Simulation summary

HfBi2SrO6 (space group R3), lead-for-bismuth substitution (site 2 of 2), 1/6 substitution
functional: HSE06
lattice constant a: 5.950 Å
lattice constant c: 15.46 Å
mean distance from the doped site to its 6 nearest neighbours: 2.577 Å
change in volume per atom: -0.312 %

β-CrRbCl3 (space group C2/m), (100) slab, d_slab = 6.0 Å
functional: HISS
remark: not the ground state
largest spin moment on one atom: 3.644 μB

Al2Ca3Ge4 (space group C2/m)
functional: PET-OMat-S (machine-learned potential)
volume: 22.6 Å³ per atom

NiPtFe4 (space group Pmmm)
functional: PBEsol
elastic Debye temperature: 345.4 K

IrTiGe (space group P-6m2), antimony-for-germanium substitution, 1/12 substitution
functional: HSE06
remark: doubtful
substitution energy: 0.84 eV

Hg2Cd2MgTe5 (space group F222)
functional: PBEsol
theoretical widest gap near the Fermi level: 0.252 eV
theoretical gap between filled and empty levels: 0.252 eV

Ga3AlN2Sb2 (space group P1), neutral N vacancy (site 2 of 4), 32-atom cell
functional: r²SCAN
mean outward shift of the defect site's first shell of neighbours: -0.017 Å
largest shift of a host atom: 0.406 Å

ordered ZnS0.4Se0.6 (space group Cm)
functional: HSE06
theoretical widest gap near the Fermi level: 2.586 eV
theoretical gap between filled and empty levels: 2.586 eV
observed: ZnS0.4Se0.6 (alloy, F-43m): band gap 2.83 eV (film, optical transmittance)

CaGeO3 perovskite (space group Pnma), (100) slab, d_slab = 10.6 Å
functional: r²SCAN
electron affinity: 4.22 eV

Zn4YSr3 (space group P4/mmm), (110) slab, d_slab = 13.2 Å
functional: vdW-DF-C09
density of states within about 0.2 eV of the Fermi level: 0.788 states/eV per atom

Rh5RuY6 (space group Cmmm), (010) slab, d_slab = 21.5 Å
functional: r²SCAN
density of states within about 0.2 eV of the Fermi level: 0.526 states/eV per atom

Bi2Sb2S3Te3, neutral bismuth antisite on the tellurium site (next to 2 Bi and 1 Sb) in a sheet, 20-atom supercell, referenced to the pure elements
functional: LDA
remark: doubtful: it includes the strain energy of another functional's geometry
formation energy: 1.13 eV

AsS2, sheet
functional: PBEsol
lattice constant a: 3.890 Å
lattice constant b: 14.11 Å
height between the outermost atoms: 2.822 Å

AuZr3 (space group P4/mmm), (110) slab, d_slab = 6.8 Å
functional: r²SCAN+SOC
work function: 3.83 eV

ZnCuY2As2O2 (space group P-4m2), gallium-for-zinc substitution, 1/4 substitution
functional: vdW-DF2
remark: doubtful: it includes the strain energy of another functional's geometry
substitution energy: 0.10 eV

GaIn4P3Sb2 (space group I-4m2), neutral antimony-site vacancy, 30-atom supercell, referenced to the pure elements
functional: r²SCAN+D3(BJ)
remark: doubtful: it includes the strain energy of another functional's geometry
formation energy: 1.98 eV